r2SCAN+rVV10 predicts that F₅K₂Mo (Pnma) has a volume per atom of 16 Å³/atom. r2SCANh gives MnO₂₈Sn₃Ti₄Y₈ (P2/m) a volume per atom of 12 Å³/atom. r2SCAN meta-GGA predicts that LaAl₃ (lanthanum trialuminide) (Pm-3m) has a volume per atom of 22 Å³/atom. r2SCAN meta-GGA gives Mg₃Ni₂Ti (Fd-3m) a volume per atom of 16 Å³/atom. r2SCAN meta-GGA predicts that HgO₂Rb₂ (I4/mmm) has a volume per atom of 24 Å³/atom. Experimentally, it has a volume of 24.39 Å³/atom (diffraction). r2SCAN+rVV10 gives B₂Li₂Se₅ (Cmcm) a volume per atom of 23 Å³/atom. As measured, B2Li2Se5 (C2/c) has a volume of 18.25 Å³/atom (diffraction). r2SCAN+rVV10 gives Ga₁₅Ge₄PdSb₈Te₄ (Cm) a volume per atom of 27 Å³/atom. r2SCAN+rVV10 gives AsBiGeZn (R3m) a volume per atom of 26 Å³/atom. r2SCAN meta-GGA gives orthorhombic AsCa₃N a volume per atom of 21 Å³/atom. Experimentally, it has a volume of 21.45 Å³/atom (diffraction). r2SCAN+rVV10 gives Ag₂BeS₄Sn (I-42m) a volume per atom of 21 Å³/atom. r2SCAN meta-GGA predicts that ErNbO4 (C2/c) has a volume per atom of 12 Å³/atom. vdW-DF-cx predicts that SnS (tin monosulfide) (Pnma) has a volume per atom of 24 Å³/atom. Measurements on SnS (Pnma) find a volume of 24.31 Å³/atom (diffraction). r2SCAN meta-GGA gives PtTb₂Zn (Fm-3m) a volume per atom of 22 Å³/atom. r2SCANh gives Au₈NiS₁₆Sc₇ (C2/m) a volume per atom of 22 Å³/atom. r2SCAN+D4 predicts that ClO₃SbTe (Pnma) has a volume per atom of 18 Å³/atom. HSE06+D3 predicts that CsPbBr3 (Pnma) has a volume per atom of 36 Å³/atom. Measurements on it find a volume of 39.66 Å³/atom (293 K, diffraction).